AsTe2(310) surface in C2/m, #12 by r2SCAN+D4 → surface energy γ 0.21 J/m2
Cu4Ge in I4/m, #87, pair: Cu Ge by PET-MAD, in a cluster expansion on structures that the potential relaxed and DFT didn't → E_ord (MLIP-CE) 36 meV atom⁻¹
LiTb2Pd5 in I4/mmm by r2SCAN meta-GGA (remark: 4f moments left out) → net magnetic moment μ 0.00 μB per atom
CdCuIn4 in P4/mcc, #124 by r2SCAN+rVV10 → enthalpy of formation 0.00 eV per atom
Co7Pt3 in C2/m by r2SCAN+rVV10 → maximum local magnetic moment 2.14 Bohr magnetons, magnetization 1.42 T, abs(P(E_F)) 66 %, FM stabilisation energy against the most favourable competing order 76 meV per magnetic atom
CdHgSe2 in I-42d, #122 by HSE06 hybrid DFT → computed smallest direct band-gap energy E_g,dir 0.67 eV, computed E_gap with SO coupling 0.54 eV
CaSe2Sn in I4_1/amd, #141 by r2SCAN meta-GGA → mean atomic volume 26.9 Å3/atom
O2Si(110) surface in C2/m, #12 by r2SCAN+rVV10 → IP 5.23 eV [experiment: O2Si (amorphous): ionisation energy = 9.4 eV]
Br9Cs3Tb2(11-26) surface in R-3c, #167 by r2SCAN+rVV10 → surface energy γ 0.21 J/m2
α-CsO4Re by r2SCAN+rVV10 → computed bandgap energy 4.78 eV
Fe3Zn4 in P6_3/m, #176 by r2SCAN meta-GGA → maximum local magnetic moment 2.76 Bohr magnetons, magnetization 1.02 T, abs(P(E_F)) 19 %, FM stabilisation energy against the most favourable competing order 58 meV per magnetic atom
Ge2Y(061) surface in Cmmm, #65 by r2SCAN meta-GGA → surface energy γ 0.74 J/m2
HfTi3 in P6/mmm, #191 by r2SCAN+rVV10 → enthalpy of formation 0.00 eV per atom
CuMnO4V(111) surface in Cmcm, #63 by r2SCAN+U+rVV10 → surface energy γ 0.94 J/m2
zinc-blende MgTe by DD-r2SCANH with spin-orbit coupling → computed bandgap energy 3.86 eV [experiment: band gap = 3.5 eV (quoted in the Experimental column of Table 1)]
O6PdSrTe(0001) surface in P312, #149 by r2SCAN meta-GGA → surface energy γ 0.99 J/m2
Ag2In2SeTe3 in C2, #5 by HSE06 hybrid DFT → computed smallest direct band-gap energy E_g,dir 0.95 eV
MgN5Zr4(310) surface in I4/m, #87 by r2SCAN meta-GGA → r2SCAN molecular adsorption energy of H2 -0.15 eV
Ti3N2 in R-3c, (11-20) surface by r2SCAN meta-GGA → E_vac − E_F 3.36 eV
CuInGeSe4 in I-4 by the study of doping limits (r2SCAN+rVV10, against HSE06's band edges) → n-type Fermi-level limit below E_C 0.70 eV, Fermi-level limit for hole doping, measured upward from the top of the valence band 0.21 eV
Ag8Cd3In4Mg(110) surface in Pm-3m, #221 by BEEF-vdW, on RPBE's structures (remark: relaxed again to a volume 9% larger than its try's) → E_ads of COOH (BEEF-vdW) -0.57 eV, BEEF-vdW adsorption energy difference (COOH minus HCOO) 1.25 eV, E_ads of HCOO (BEEF-vdW) -1.82 eV
layered perovskite F4MgRb2 by r2SCAN+rVV10 → compression modulus 52 GPa
LiPbI3 in R-3 by r2SCAN meta-GGA → shear modulus 7 GPa, elastic modulus 17 GPa
SSbSc3(101) surface in Pnma, #62 by r2SCAN+rVV10 → surface energy γ 1.25 J/m2
AlGaSe3 in Cc, #9 by r2SCAN+rVV10 → calculated density 4.50 g/cc, decomposition energy ΔE_d (compound minus competing phases) 5 meV atom⁻¹, cohesive energy (E_coh) 3.82 eV per atom
Br7Cs3Pb2 in I4/mmm, #139 by r2SCAN+rVV10 → calculated density 4.50 g/cc, decomposition energy ΔE_d (compound minus competing phases) 31 meV atom⁻¹, cohesive energy (E_coh) 3.13 eV per atom
K4Nb3O10 in I4/mmm, #139 by r2SCAN meta-GGA → compression modulus 114 GPa
Bi5F7O4 in Aea2, #41 by r2SCAN meta-GGA → Wulff shape flatness 1.2
BaLi4Mg2 in I4/mmm, #139 by r2SCAN+rVV10 → shear modulus 8 GPa, elastic modulus 21 GPa
FeMn2(103) surface in I4/mmm, #139 by r2SCAN meta-GGA → ΔE_F* (r2SCAN) -1.571 eV
LiNiIn4 in I4/mcm by r2SCAN+rVV10 → A({001})/A_total from the Wulff construction 9.3 %
Ga24O48Si5Sn in P2/m, #10 by r2SCANh → computed bandgap energy 4.27 eV